Crystal  Space group  Case  Method  Remark  Result  measured
UPt2In  Fm-3m  -  DFT-PBEsol  not the ground state  ΘD (elastic) 155.4 K  -
tetragonal HfO2  -  +1.6% uniaxial strain along [110], other dimensions held  hybrid DFT (HSE06)  doubtful: two programs disagree under PBEsol  strain energy 4.216 meV/atom  -
Sr2HfZrP4  P-1  -  DFT (r2SCAN)  -  ρ 5.211 g cm⁻³; average nearest-neighbour interatomic distance 2.739 Å; lattice constant a 7.890 Å; cell parameter along the b axis 8.004 Å; unit-cell parameter c 8.014 Å  -
Zr2Si  I4/mcm  +2.4% uniaxial strain along [110]  DFT (r2SCAN)  -  average transverse strain -0.527 %  -
C24H12Cl4N4O2S8  P-1  at 6 GPa  DFT (r2SCAN)  -  electronic DOS in a window of about ±0.4 eV centered on the Fermi energy 0.065 states/eV per atom  -
tetragonal Zn2TiO4  -  -  DFT (r2SCAN)  -  effective mass of electrons 1.72 m_0  -
Cs2GaH4F  P4/mmm  on the lattice of Cs2AlH4F  vdW-DF  -  calculated energy gap 1.2 eV  -
SO3  P6322  -  hybrid DFT (HSE06)  -  calculated energy gap 0.9 eV  -
TiMoS2Te2  P-6m2  on the lattice of HfMoS2Te2  rev-vdW-DF2  -  average nearest-neighbour interatomic distance 2.619 Å; mean bond length between the Ti site and its 6 nearest neighbours 2.504 Å  -
Cd4SSe3  Pmm2  -  r2SCANh  -  calculated lowest direct band-gap energy E_dir 1.652 eV  -
In5AlP4Sb2  Cm  +1% uniaxial strain along [010]  hybrid DFT (HSE06)  -  calculated energy gap 0.5 eV  -
C18H4Cl4N4S4  P-1  -  HSE06+D3  -  calculated lowest direct band-gap energy E_dir 2.132 eV  -
HfTiSi2O8  I-4m2  on the lattice of HfSnSi2O8  LAK  -  calculated lowest direct band-gap energy E_dir 2.849 eV  -
CrMnAs  P4/nmm  -  PBEsol+DMFT  -  maximum dynamically screened moment of a d shell in the paramagnetic state 2.156 μB; largest instantaneous d-electron local moment 2.805 μB  -
Ba2TlVO6  R-3  -  hybrid DFT (HSE06)  doubtful  calculated lowest direct band-gap energy E_dir 2.780 eV; harmonic mean of the directional hole effective masses 0.708 m_0  -
AgInGa5  P4/mmm  +1.2% biaxial strain in the (110) plane  DFT-PBEsol  -  electronic DOS in a window of about ±0.2 eV centered on the Fermi energy 0.361 states/eV per atom; mean biaxial stress (tension positive) -0.098 GPa  -
Fe3Ir8  C2/m  -  hybrid DFT (HSE06)  doubtful: it includes the strain energy of another functional's geometry  ΔHf -0.1 eV per atom  -
Sr4Te3  R-3m  -2.4% uniaxial strain along [1-100], other dimensions held  HSE12  -  calculated energy gap 0.0 eV  -
CH4N2O  Pnma  at 6 GPa  r2SCAN+rVV10  -  calculated lowest direct band-gap energy E_dir 5.530 eV  -
Cr4TlGa  P4/nmm  -  r2SCAN+rVV10  doubtful  net magnetization 0.0 μB/atom  -
Ti4O5  I4/m  -1% biaxial strain in the (001) plane  DFT (r2SCAN)  -  lattice constant a 6.530 Å; unit-cell parameter c 4.162 Å; ρ 5.080 g cm⁻³; average nearest-neighbour interatomic distance 2.018 Å; shortest Ti–X distance (X in the first shell) 1.987 Å; d_max from Ti to its first coordination shell 2.121 Å  unstrained Ti4O5 (tetragonal, I4/m): a = 6.632, c = 4.156 Å (phase stable below 720 C, X-ray diffraction)
NbMoTi4Si2C8  Pm  -  DFT (r2SCAN)  -  ΔHf -0.1 eV per atom  -
AgInSe2  P42/m  -1% uniaxial strain along [100]  DFT-PBEsol  -  strain energy 0.103 meV/atom; uniaxial normal stress (compression negative) -0.082 GPa  -
GdGaO3  Pm-3m  -  hybrid DFT (HSE06)  -  maximum site-projected spin moment 6.855 μB  -
MnGeO2  Cmc21  +2% biaxial strain in the (010) plane  mBJ  -  maximum site-projected spin moment 4.365 μB  -
CaMgPH  P63mc  -  hybrid DFT (HSE06)  -  calculated lowest direct band-gap energy E_dir 3.248 eV  -
SiS2  I4/mcm  -  HSE06+BSE  -  exciton binding energy (lowest direct state) 1.156 eV; 589 nm refractive index with excitonic contributions included 2.088  -
Sr2CuF6  Cmce  +1% uniaxial strain along [100]  PET-OMat-S (machine-learned potential)  -  V/N 16 Å³ per atom  unstrained Sr2CuF6 (Cmce): volume = 14.88 Å³/atom (diffraction)
C8H5ClN4  P-1  +1% biaxial strain in the (001) plane, other dimensions held  rVV10  -  harmonic mean of the directional hole effective masses 2.120 m_0; strain energy 0.232 meV/atom; mean biaxial stress (tension positive) 0.336 GPa  -
Sc2Cu2GeSiSb2  P-4m2  -  DFT-PBEsol  -  ΔHf -0.5 eV per atom  -
Ga2Al4Sb5P  P3m1  -  GW (G₀W₀@HSE06)  -  calculated lowest direct band-gap energy E_dir 0.899 eV; median optical excitation energy 4.506 eV  -
UFe4Al8  I4/mmm  -  r2SCAN+SOC  doubtful  calculated energy gap 0.0 eV  -